Computed values

crystal	space group	system	method	remark	result	experiment
L12 Pd$_3$Au	-	(110) biaxial strain, ε = -1%	r²SCAN	-	volume 15.5 Å³/atom	-
As4SeS	Pc	-	GGA-PBEsol	-	density of states within about 0.4 eV of the Fermi level 0.353 states/eV per atom	-
VS2	R3m	on the lattice of NbS2	PBE+D3(BJ)	-	Drude plasma energy (along c) 1.094 eV; resistivity times mean free path, ρλ (mean over directions) 36.16 10⁻¹⁶ Ω m²; resistivity times mean free path, ρλ (in the basal plane) 26.63 10⁻¹⁶ Ω m²; resistivity times mean free path, ρλ (along c) 127.1 10⁻¹⁶ Ω m²	-
orthorhombic Bi$_2$Ga$_2$Al$_2$Se$_9$	Pbam	-	PBE+D3(BJ)	-	hole mass (harmonic mean over directions) 1.622 m_e	-
alpha-CaF$_2$	-	-	r²SCAN	-	lowest optical phonon at the zone centre (negative if imaginary) 261.7 cm⁻¹; mean electronic relative permittivity 2.192; long-wavelength refractive index (mean over directions) 1.480; birefringence (extraordinary less ordinary index) 0.000	electronic permittivity = 2.06 (fluorite, at optical frequencies), refractive index = 1.42 (at 2000 nm, 298 K); CaF2 (Fm-3m): size of the birefringence = 0.0025 (evaporated film, from columnar microstructure, optic axis normal to film)
tetragonal CsRbF$_2$	P4/mmm	-	rSCAN	doubtful	hole mass (harmonic mean over directions) 1.818 m_e	-
hexagonal FeBC	P6$_3$mc	(11$\bar{2}$0) biaxial strain, ε = -1%	GGA-PBE	-	density of states within about 0.2 eV of the Fermi level 0.471 states/eV per atom; spin polarisation near the Fermi level -24.77 %; largest spin moment on one atom 2.437 μB; energy relative to the unstrained cell 2.362 meV/atom; mean in-plane stress, positive in tension -4.123 GPa	-
α-NiS	-	-	GGA-PBEsol	-	volume 12.8 Å³/atom	volume = 13.71 Å³/atom (300 K, diffraction)
monoclinic Cs$_2$Li$_4$Fe$_2$O$_5$	P2$_1$/c	-	r²SCAN	-	net moment 0.00 μB/atom	-
Pt3Zn3Sb2	Pmm2	-	PET-OMAD-S (machine-learned potential)	-	lowest optical phonon at the zone centre (negative if imaginary) 37.24 cm⁻¹	-
trigonal ScInAl$_2$N$_4$	P3m1	-	GGA-PBE	-	mean electron mass 0.29 m_e	-
rhombohedral Cd$_2$SeTe	R3m	(0001) biaxial strain, ε = +1%	HSE06@PBE	-	computed smallest direct gap 0.789 eV	-
W3MoO12	P4mm	at 4 GPa	GGA-PBEsol	-	lattice constant a 7.455 Å; lattice constant c 3.906 Å; density 6.421 g/cm³; longest distance from Mo to its first shell of neighbours 1.880 Å; change in volume -2.395 %	-
monoclinic Ga$_4$PAsSb$_2$	Cm	(001) biaxial strain, ε = +1.6%	optB88-vdW	-	energy relative to the unstrained cell 4.224 meV/atom; mean in-plane stress, positive in tension 1.559 GPa	-
trigonal Ba$_2$SiVS$_6$	P$\bar{3}$m1	-	GGA-PBE	-	computed band gap 0.00 eV	-
cubic Ru$_3$Sb	Pm$\bar{3}$m	-	GGA-PBE	doubtful	mean Fermi velocity 2.174 10⁵ m/s	-
cubic Pb$_3$ZnTaP$_4$	P$\bar{4}$3m	external pressure of 8 GPa	WC	-	volume 23.9 Å³/atom	-
V2O5	-	sheet, +1.2% uniaxial strain along a shortest lattice vector	GGA-PBE	doubtful	hole mass (harmonic mean over directions) 5.328 m_e	-
monoclinic CoCdO$_3$	C2/c	-	SevenNet-l3i5 (machine-learned potential)	without LO-TO splitting	top optical phonon 568 cm-1	-
SiP	-	2D sheet, with the lattice vectors of GeP	GGA-PBEsol	-	ionization energy 5.74 eV	-
cubic MoRu$_2$Al	Fm$\bar{3}$m	-	LDA	-	density of states within about 0.2 eV of the Fermi level 0.873 states/eV per atom; mean Fermi velocity 2.630 10⁵ m/s	-
orthorhombic FeCo$_2$Ni$_4$Au	Pmm2	-	WC	-	computed band gap 0.00 eV	-
chalcopyrite BeSiN$_2$	I$\bar{4}$2d	-	GGA-PBEsol	-	static permittivity 8.5	-
cubic AlF$_3$	Pm$\bar{3}$m	(001) biaxial strain, ε = -1%	LDA	-	mean electron mass 0.56 m_e	-